Crystal & Space group & Case & Method & Volume [Å³/atom] & experiment \\
\hline
ordered Ge0.25Si0.75 & R3m & +1.6% biaxial strain in the (0001) plane & Tersoff (force field) & 21.1 & - \\
Zr2N & R-3m & - & HSE06 & 16.2 & - \\
AuAlS2 & R-3m & - & MACE-MPA-0 (machine-learned potential) & 19.9 & - \\
MgScRuCu & F-43m & - & HSE12s & 15.8 & - \\
PbCl2-type CaF2 & - & - & r2SCAN+D4 & 12.2 & CaF2 (Fm-3m): volume = 13.59 Å³/atom (298 K, diffraction) \\
Rb2NaRhF6 & Fm-3m & - & MS1 & 15.7 & volume = 15.31 Å³/atom (diffraction) \\
In2Al3P4Sb & Cm & - & PBEsol & 23.8 & - \\
ScAsSe3 & P21/m & - & HSE06 & 24.8 & - \\
SnCd2SSe2 & P3m1 & - & r²SCAN & 23.5 & - \\
ordered Ga0.5Al0.5As & P3m1 & +1% biaxial strain in the (0001) plane & LDA & 22.6 & - \\
I3BrCl4 & Pm & - & HSE06+D3(BJ) & 35.6 & - \\
B20 PtAl & P213 & -0.8% biaxial strain in the (111) plane & EAM (force field) & 15.2 & - \\
Ti5Pd & Cmmm & +3% uniaxial strain along [100] & HSE06 & 16.5 & - \\
AgAlS2 & P-4m2 & at 0.5 GPa & BEEF-vdW & 21.8 & AgAlS2 (P3m1) at ambient pressure: volume = 18.14 Å³/atom (diffraction) \\
BiInSb2S6 & Cm & - & r2SCAN+D3(BJ) & 24.5 & - \\
Mg2Al2Se5 & P-3m1 & - & HSE06+D3 & 23.2 & - \\